r2SCAN+D4 gives AlOF in No. 31 a formation energy of -3.50 eV/atom.
r2SCAN gives SiC in No. 36 a density of 3.17 g/cm³, an energy above competing phases of 47 meV/atom and a cohesive energy of 6.39 eV/atom. In experiments on SiC (hexagonal, P63mc), the density is 3.2 g/cm³ (300 K). In experiments on SiC (phase not stated), the cohesive energy is 283 kcal/mol (heat of vaporization).
r2SCAN predicts that CrRbO2 in No. 166 has a formation energy of -2.02 eV/atom.
r2SCAN+rVV10 gives Cs2NaEuBr6 in Fm-3m (remark: the magnetic order is undecided) a net magnetic moment of 0.00 μB/atom.
HSE06 (with PBE's spin-orbit coupling added) gives Hg3Tl2Se4 in No. 15 (gap: HSE06, wavelength: 589, thickness: 500) a calculated excess of the least direct gap over the band gap with spin-orbit coupling of 0.13 eV.
r2SCAN predicts that GdSF in P4/nmm has a volume of 16.8 Å³/atom. In experiments on it, the volume is 16.75 Å³/atom (diffraction).
r2SCAN+U predicts that Fe3NiO5F in No. 5 has a calculated band gap of 2.42 eV.
r2SCAN+rVV10 gives Bi3Sr2K3Se8 in No. 166 a calculated band gap of 1.75 eV.
HSE06 gives DyNaSe2 in No. 166 (remark: 4f levels left out) a calculated least direct gap of 3.63 eV.
r2SCAN predicts that CuLiSi in No. 69 has a density of 4.10 g/cm³, a cohesive energy of 3.57 eV/atom and a states at Fermi level of 0.209 per eV per atom.
r2SCAN predicts that Ru7Sc4SiAs5 in No. 107 has a calculated band gap of 0.00 eV.
PBE predicts that Na2S2O7 in No. 1 has a density of 2.38 g/cm³, an energy above competing phases of 19 meV/atom and a cohesive energy of 4.32 eV/atom. Experimentally, Na2S2O7 (P-1) has a density of 2.658 g/cm³ (298 K).
PBE predicts that Fe2O3 in Pnma has a formation energy of -1.25 eV/atom. Measurements on Fe2O3 (hematite, R-3c) find a formation enthalpy of -196.5 kcal/mol (298 K).
rev-vdW-DF2 predicts that C4S4Cl2 in No. 1 has a formation energy of 0.21 eV/atom.
PBE0 gives LuAlF6 in Fm-3m a calculated band gap of 10.25 eV.
rev-vdW-DF2 gives Tl2CN2 in No. 12 a formation energy of 0.10 eV/atom.